Computed values

According to HSE06, BaPdLiIn (R3m, No. 160) has a density of states within about 0.2 eV of the Fermi level of 0.709 states/eV per atom and a mean Fermi velocity of 4.362 10⁵ m/s.
According to LDA, wurtzite InSb (remark: without LO-TO splitting) has a highest zone-center phonon of 181 cm⁻¹. Experimentally, InSb (zinc blende, F-43m) has a highest zone-centre phonon of 180 cm⁻¹ (Raman spectroscopy).
At the HSE06 level, Sr2AgAu4Sb3 (P-4m2, No. 115) shows a volume of 25 Å³ per atom.
At the HSE06 level, BaZnAsH (P4/nmm, No. 129) shows a lowest optical phonon at the zone centre (negative if imaginary) of 70.34 cm⁻¹.
At the r2SCAN level, Ag2Sb (Fm-3m, No. 225) shows a density of states within about 0.2 eV of the Fermi level of 0.386 states/eV per atom and a mean Fermi velocity of 9.086 10⁵ m/s.
At the PET-OMat-S (machine-learned potential) level, Al4PBiSb2 (P-4m2, No. 115) shows a volume of 28 Å³ per atom.
At the r2SCAN level, Zn3S2Se (Pmn21, No. 31) shows a volume of 21 Å³ per atom.
At the HSE06 level, SrPdAg4 (P-6m2, No. 187) shows a volume of 21 Å³ per atom.
According to LDA, Pt5IrSi3 (Amm2) (remark: doubtful: it includes the strain energy of another functional's geometry) has a formation energy of -0.6 eV per atom.
According to PBEsol, Mg3Zn3S2Se4 (Cm, No. 8) (on the lattice of Cd3Zn3S2Se4) (remark: without LO-TO splitting) has a highest zone-center phonon of 328 cm⁻¹.
According to r2SCAN+rVV10, In2S3 (R-3, No. 148) has a volume of 23 Å³ per atom. In the lab, In2S3 (R-3c) shows a volume of 21.83 Å³/atom (diffraction).
At the PET-OMat-S (machine-learned potential) level, Ca2AuCu3 (Cm) shows a bulk modulus of 60 GPa.
According to r2SCAN+rVV10+SOC, LaCuAl (P-62m, No. 189) has a volume of 21 Å³ per atom.
At the SCAN level, LiAgPb2Br6 (R3, No. 146) (remark: doubtful: it includes the strain energy of another functional's geometry) shows a formation energy of -1.1 eV per atom.
According to PBEsol, Rb3TlCl4 (I4/mmm, No. 139) (+3% biaxial strain in the (100) plane) has a computed band gap of 3.7 eV.
At the MGGAC level, IrAl5 (Pmmm, No. 47) (+1.6% biaxial strain in the (010) plane) shows a density of states within about 0.2 eV of the Fermi level of 0.335 states/eV per atom.